Simulation summary

bismuth iron aluminum oxide BiFeAl2O6 (R3, no. 146) | HSE06 (remark: not the ground state) | calculated band gap: 2.67 eV
intermetallic Li2CdPb (Fm-3m, no. 225) | MACE-MPA-0 (machine-learned potential) | volume: 20.5 Å³ per atom [experimental value: volume = 18.71 Å³/atom (diffraction)]
indium gallium antimonide InGa2Sb3 (I-4m2, no. 119) | r2SCAN (remark: doubtful: it includes the strain energy of another functional's geometry) | energy of formation: -0.23 eV per atom
lead titanium tin oxide PbTi2SnO6 (P4/mmm, no. 123), under an applied pressure of 4.5 GPa | PBE | hole mass (harmonic mean over directions): 0.406 m_e